Relaxed structures from a DFT study of interstitial H in InP (F-43m)

They can include metastable forms and reference structures, such as a clean host or a free molecule. Learned potentials proposed many of the starting structures, and made any amorphous part.

A periodic cell (HIn27P27, charge +1), relaxed in r2SCAN+rVV10 with forces of up to 0.59 eV/Å left:
55
Lattice="-8.8286 0 8.8286 0 8.8286 8.8286 -8.8286 8.8286 0" pbc="T T T"
In -5.907 5.896 0.018
In -0.147 3.139 3.086
In -5.844 8.765 3.071
P -4.398 4.396 4.396
P -10.275 10.262 4.39
P -7.378 7.318 4.45
In -5.906 0.033 5.906
In -11.781 5.902 5.889
In -5.861 5.865 5.878
In -8.814 8.824 5.914
In -2.936 8.788 5.877
In -11.754 11.768 5.867
In -5.867 11.751 5.921
P -7.391 4.435 7.33
P -10.283 13.225 7.342
P -4.414 7.338 7.356
P -10.332 7.386 7.363
P -13.242 10.34 7.356
P -7.354 10.295 7.372
In -5.846 3.082 8.781
In -8.826 5.936 8.801
In -2.939 5.867 8.804
In -5.884 8.819 8.826
In -0.127 8.77 8.786
In -11.794 8.86 8.846
In -8.831 11.772 8.838
In -2.983 11.754 8.803
H -15.223 9.428 9.35
P -10.304 4.413 10.231
P -16.075 10.144 10.191
P -13.247 7.354 10.316
P -7.361 7.362 10.301
P -10.302 10.303 10.309
P -4.428 10.297 10.296
P -7.365 13.239 10.307
P -13.223 13.265 10.328
P -10.338 16.15 10.32
In -11.767 5.881 11.756
In -5.866 5.935 11.766
In -8.832 8.837 11.771
In -2.975 8.825 11.757
In -11.764 11.771 11.779
In -5.897 11.772 11.769
In -8.837 14.703 11.775
P -10.285 7.331 13.228
P -7.367 10.304 13.242
P -16.124 13.241 13.248
P -13.219 10.301 13.271
P -10.318 13.251 13.254
P -13.254 16.214 13.272
In -8.844 11.771 14.697
In -17.645 14.712 14.712
P -10.329 10.302 16.16
P -13.257 13.266 16.194
P -16.203 16.185 16.192
